{"compound": "ZnCuAl", "space_group": "Ama2", "method": "r2SCAN+SOC", "heat of formation [eV/atom]": -0.1}
{"compound": "ordered Mg₀.₅Hg₀.₅S", "space_group": "Pmc2₁, #26", "method": "r²SCAN", "heat of formation [eV/atom]": -0.9}
{"compound": "SrZrPt2Zn2", "space_group": "P-3m1", "method": "HSE", "lowest zone-centre optic mode frequency (negative when imaginary) [1/cm]": 61.45}
{"compound": "TiWS₂Te₂", "space_group": "P6̄m2, #187", "system": "-2% uniaxial strain along [11-20]", "method": "HSE", "remark": "doubtful: the cells may be in different spin or electronic states, so their differences needn't come from the stated change", "net magnetization [μB/atom]": 0.0}
{"compound": "VTaC (vanadium tantalum carbide)", "space_group": "P2₁/m, #11", "method": "r2SCAN+SOC", "heat of formation [eV/atom]": -0.6}
{"compound": "InGa₃P₃Sb", "space_group": "R3m, #160", "method": "DFT-LDA", "cell volume per atom [Å³ per atom]": 23}
{"compound": "AuSnSb (gold tin antimonide)", "space_group": "P3m1, #156", "system": "at 6 GPa", "method": "HSE12s", "cell volume per atom [Å³ per atom]": 23}
{"compound": "MgHg4STe4", "space_group": "I-4m2", "system": "at 6 GPa", "method": "r²SCAN", "lattice constant a [angstrom]": 4.439, "lattice constant c [angstrom]": 30.10, "ρ_calc [g cm⁻³]": 7.666, "average nearest-neighbor distance [angstrom]": 2.657, "smallest first-neighbour distance of mercury [angstrom]": 2.536, "first-shell Hg bond distance (max.) [angstrom]": 2.746}
{"compound": "BaTe", "space_group": "R3m", "method": "r²SCAN", "cell volume per atom [Å³ per atom]": 44, "experimental value": "BaTe (Fm-3m): volume = 42.62 Å³/atom (diffraction)"}
{"compound": "rutile TaO2", "space_group": "P42/mnm", "method": "MS2", "electronic density of states near the Fermi level (within about 0.2 eV) [states/eV per atom]": 0.398}
{"compound": "AuCuGa₂O₄ (gold copper gallium oxide)", "space_group": "P6̄m2, #187", "system": "at 16 GPa", "method": "HSE06+BSE", "E_b (lowest direct exciton) [eV]": 0.209, "n at 589 nm including e–h interaction": 3.022}
{"compound": "Ti₃CO₈", "space_group": "P1, #1", "method": "SevenNet-0 (machine-learned potential)", "lowest zone-centre optic mode frequency (negative when imaginary) [1/cm]": 31.29}
{"compound": "V-Ni compound V₂Ni", "space_group": "Fmmm, #69", "system": "+1% biaxial strain in the (010) plane", "method": "PET-OMat-S (machine-learned potential)", "remark": "without LO-TO splitting", "ω_max(Γ) [1/cm]": 271}
{"compound": "Ni-Cu-Al compound NiCuAl₂", "space_group": "P4/mmm, #123", "method": "BEEF-vdW", "elastic constant C13 [GPa]": 119.9, "elastic constant C33 [GPa]": 172.7, "elastic constant C44 [GPa]": 108.4, "VRH Poisson's ratio": 0.307, "speed of sound (longitudinal, polycrystalline) [km/s]": 6.157, "S-wave velocity of the polycrystalline material [km/s]": 3.249}
{"compound": "Ba-Cu-Al compound BaCu₂Al", "space_group": "C2/m, #12", "method": "rMS-RPBEl", "cell volume per atom [Å³ per atom]": 23}
{"compound": "fergusonite LuNbO₄", "system": "+2.4% uniaxial strain along [100]", "method": "GGA-PBEsol", "energy difference ΔE with respect to the unstrained lattice [meV atom⁻¹]": 2.336, "uniaxial stress σ (positive in tension) [GPa]": 2.301}